WSSe in P-6m2, #187, neutral missing S atom (v_S) (site 1 of 2), 48-atom cell by vdW-DF-C09 => computed largest spacing between adjacent energy levels near the Fermi level 0.307 eV, computed energy gap between occupied and unoccupied states 0.307 eV [measured: WSSe (P3m1): optical gap = 1.89 eV (film, 1 layer, 4 K, reflectance contrast and photoluminescence)]
InBP2 in P3m1, #156 by DFT-PBE => V/N 18.4 Å^3/atom
InGaN2 in P3m1, #156, neutral N self-interstitial (N_i), 36-atom cell by DFT-PBE => largest displacement of a host atom 0.557 Å
ZnSiCS in R3m, #160 by PBEsol+D3(BJ) (remark: doubtful: it includes the strain energy of another functional's geometry) => heat of formation -0.21 eV per atom
columbite TiO2 by DFT-r2SCAN => computed minimum vertical band gap 3.044 eV [measured: TiO2 (anatase, I41/amd): smallest direct gap = 3.5 eV]
TiPtSe3Te in Cm, #8 by PBE+D3(BJ) => V/N 22.1 Å^3/atom
α-PbF2 in Pnma, #62, (001) surface, 7.6 Å film by HSE06@PBE => ionization potential (IP) 7.43 eV
CaIn in I4/mmm, #139, (100) surface, 10.9 Å film by DFT-PBEsol => workfunction 4.00 eV
Ga2AsP in P-4m2, #115, neutral missing Ga atom (v_Ga) (next to 4 P), 32-atom cell by DFT-PBE => mean outward NN displacement Δr around the defect -0.081 Å, largest displacement of a host atom 0.099 Å
Li4AlTaO6 in Amm2, #38, neutral Al on the Li site (Al_Li) (5-fold site), 36-atom cell by DFT-PBE => net spin magnetic moment per cell 2 Bohr magnetons, largest local spin magnetic moment μ_spin 0.638 Bohr magnetons
K4CdP2 in R-3m, #166 by PET-OMat-S (machine-learned potential) => isotropic shear modulus μ (Hill approximation) 7.84 GPa, modulus of elasticity (Hill average) 20.21 GPa, c11 27.91 GPa, c12 8.80 GPa, c13 8.64 GPa, c33 36.68 GPa
WO2Cl2 in Pmc2_1, #26 by DFT (LDA) (remark: doubtful: it includes the strain energy of another functional's geometry) => heat of formation -1.89 eV per atom [measured: WO2Cl2 (Immm): formation enthalpy = -780.3 kJ/mol (298.15 K)]
GeCrTe3 in R-3, #148, 2D slab, 1 layer by r2SCAN+D3(BJ) => average nearest-neighbor distance ⟨dNN⟩ 2.584 Å, z_max − z_min of the atomic positions 3.473 Å, a 6.851 Å
6H-CdI2 in P3m1, #156, 2D slab, 4 layers by PBE+D3(BJ) => cleavage energy Ecl 0.23 J m-2
W2S3Se in Cm, sheet, 2 layers by PET-OMat-S+D3(BJ) (machine-learned potential) => cleavage energy Ecl 0.54 J m-2
C54-TiSi2, (001) surface, 4.3 Å film by DFT (LDA) => electronic density of states near the Fermi level (within about 0.2 eV) 0.784 states/eV per atom
WCrO6 in Imma, #74 by DFT-PBEsol => computed Eg 0.00 eV
HfMoSi in Pnma, (100) surface, 10.4 Å film by DFT-PBEsol => E_surf 3.19 J m-2
In4TeSe2S in P3m1, #156, substitutional Pb impurity at the In site (Pb_In) (site 1 of 4), 1 in 16 by PBE+D3(BJ) (remark: doubtful: the moment doesn't fit the electron count, so bands are partly filled on this k-mesh) => net spin magnetic moment per cell 0.667 Bohr magnetons, largest local spin magnetic moment μ_spin 0.073 Bohr magnetons
zinc-blende BeS, (110) surface, 5.2 Å film by DFT-PBE => E_surf 0.66 J m-2
Ti3MoCN in Imm2, (010) surface, 4.2 Å film by PBE+rVV10L (remark: doubtful: it includes the strain energy of another functional's geometry) => E_surf 2.10 J m-2
MoSSe in R3m, #160, substitutional Cl impurity at the S site (Cl_S), under -3% of biaxial strain in the (0001) plane (on the ordered crystal's own axes), 6.25% Cl by PBE+D3(BJ) => a 3.120 Å, c 18.80 Å, mean distance between the dopant and its 3 nearest neighbours 2.461 Å, ΔV_atom/V_atom 0.417 %
LiNbO3 in C2/c, #15 by LAK (remark: doubtful: it includes the strain energy of another functional's geometry) => heat of formation -2.69 eV per atom [measured: LiNbO3 (hexagonal, R3c): formation enthalpy = -1365.2 kJ/mol (298 K)]
In2GaAlO6 in Cm, neutral Al-on-In antisite (6-fold site), 30-atom cell by DFT-PBE => mean outward NN displacement Δr around the defect -0.145 Å, largest displacement of a host atom 0.264 Å
Hf2TaNbTi4O16 in Imm2, #44 by MACE-MPA-0 (machine-learned potential) => V/N 11.7 Å^3/atom
CdZnO2 in Pmc2_1, #26, (010) surface, 6.1 Å film by DFT-PBE => computed Eg 0.95 eV
Al3GaSe4, 2D slab by r2SCAN+D3(BJ) => computed Eg 2.32 eV
α-CdSO4 in Pmn2_1, #31, (100) surface, 9.9 Å film by r2SCAN+D4 (remark: doubtful: it includes the strain energy of another functional's geometry) => E_surf 0.58 J m-2
BAs in P6_3/mmc, #194, 2D slab, 3 layers by rev-vdW-DF2 => cleavage energy Ecl 0.35 J m-2
LaCuSb2 in P4/nmm, #129, (100) surface, 8.7 Å film by DFT-PBEsol => electronic density of states near the Fermi level (within about 0.2 eV) 0.376 states/eV per atom
ZrTi2N3 in P-3m1, #164, neutral Zr on the Ti site (Zr_Ti), 24-atom cell by DFT-PBE => mean outward NN displacement Δr around the defect 0.057 Å, largest displacement of a host atom 0.062 Å
MgZnO2 in P3m1, #156, (11-20) surface, 9.8 Å film by HSE06@PBE => computed minimum vertical band gap 3.867 eV [measured: MgZnO2 (alloy, P63mc): band gap = 4.5 eV (film)]